DFT results

InGaSSe (P3m1), sheet, 3 layers by LDA (remark: doubtful) → ionisation energy 5.68 eV
gallium(III) antimonide, film, in (11-20) orientation,, about 8 Å thick, with P for the outermost Sb by LDA → ionisation energy 5.44 eV
Sn2SiGe (Imm2), (110) surface, 4.1 Å film, hydrogen-capped by GGA-PBE → ionisation energy 5.73 eV
zincblende gallium monoarsenide, (110) surface plane, 10.2 Å film by GGA-PBEsol → ionisation energy 4.90 eV [experimental value: ionisation energy = 5.5 eV (zinc blende, single crystal, (110) face, cleaved in UHV)]
In2NP (P3m1), (11-20) surface, 9.7 Å film by GGA-PBEsol → ionisation energy 5.10 eV
WSSe (P-3m1), sheet, 3 layers by PBE+D3(BJ) (remark: doubtful) → ionisation energy 5.04 eV
antifluorite dipotassium hexabromoplatinate, (111) surface plane, 5.8 Å film by HSE06@PBE → ionisation energy 7.08 eV
Sc3AlN4 (C2/m), (010) surface, 6.2 Å film by optB88-vdW → ionisation energy 3.47 eV
GeSi2N4 (P21/m), (010) surface plane, 5.9 Å film by GGA-PBEsol → ionisation energy 6.24 eV
ScCu2InO4 (C2/m), (010) surface, 4.9 Å film by HSEsol → ionisation energy 5.13 eV
O'3-NaNiO2 (C2/m), (100) surface, 5.0 Å film by optB88-vdW (remark: doubtful: the cells may differ in a second way, such as a distortion that only some of them made, so their differences needn't come from the stated change) → ionisation energy 6.52 eV
GeSi2C2Sn (I-4m2), (100) surface, 3.5 Å film by r²SCAN → ionisation energy 4.08 eV
α-tin(II) oxide, two-dimensional structure, 2 layers by r²SCAN+rVV10 → ionisation energy 4.74 eV [experimental value: SnO (P4/nmm): ionisation energy = 4.65 eV (film, p-type, measured in air, photoelectron spectroscopy in air)]
MgCdZnO3 (P3m1), (11-20) surface, 6.3 Å film by GGA-PBE → ionisation energy 5.16 eV
zinc monoselenide, film, in (10-10) orientation,, about 14 Å thick, with S for the outermost Se by GGA-PBE → ionisation energy 5.82 eV
gallium monosulfide, substitutional tellurium impurity at the sulfur site (Te_S) in a sheet, 1 in 18 by GGA-PBE (remark: doubtful) → ionisation energy 6.09 eV
Ge2N2O (Imm2), (110) surface plane, 11.8 Å film by PBEsol+D3 → ionisation energy 6.77 eV
2H-zinc monosulfide, (10-10) surface plane, 6.6 Å film by r²SCAN → ionisation energy 6.20 eV [experimental value: ZnS (phase not stated): ionisation energy = 7.5 eV (photothreshold)]
CdHgSSe (R3m), (11-20) surface plane, 8.5 Å film by MS2 → ionisation energy 5.78 eV
KI (Pm-3m), (110) surface, 6.1 Å film by PBE+SOC → ionisation energy 4.71 eV [experimental value: KI (Fm-3m): ionisation energy = 7.19 eV (photoelectric threshold)]
GeCrTe3, two-dimensional structure by RPBE → ionisation energy 4.46 eV
GaAl2As3, film, in (010) orientation,, about 12 Å thick ({110} on the underlying cubic axes), with Sb for the outermost As by PW91 → ionisation energy 4.63 eV
potassium tetrafluorogallate (I-4m2), (100) surface plane, 7.4 Å film by LDA → ionisation energy 8.97 eV
B2NP (R3m), (11-20) surface plane, 8.7 Å film by LDA → ionisation energy 5.01 eV
potassium bismuth disulfide, film, in (11-20) orientation,, about 10 Å thick by GGA-PBEsol → ionisation energy 4.37 eV
rutile hafnium(IV) oxide, (001) surface plane, 4.8 Å film by GGA-PBE → ionisation energy 4.76 eV
InGa3As4 (Cm), (010) surface plane, 6.2 Å film by GGA-PBE → ionisation energy 5.26 eV
wurtzite mercury(II) selenide, (11-20) surface plane, 4.4 Å film by GGA-PBE → ionisation energy 5.52 eV [experimental value: HgSe (F-43m): ionisation energy = 5.8 eV (photoelectric threshold)]
3R-WS2 (R3m), sheet, 1 layer by LDA → ionisation energy 5.94 eV [experimental value: WS2 (R3m): ionisation energy = 5.74 eV (film, 1 layer)]
greenockite (cadmium monosulfide), (11-20) surface plane, 10.3 Å film by PW91 → ionisation energy 6.10 eV [experimental value: CdS (P63mc): ionisation energy = 7.26 eV (photoemission)]
H2Cd2O2BrCl (P3m1), (11-20) surface plane, 9.2 Å film by PBE+D3 → ionisation energy 6.73 eV
GeSiO4 (Pmn21), (100) surface, 8.4 Å film by PBE+D3(BJ) → ionisation energy 6.82 eV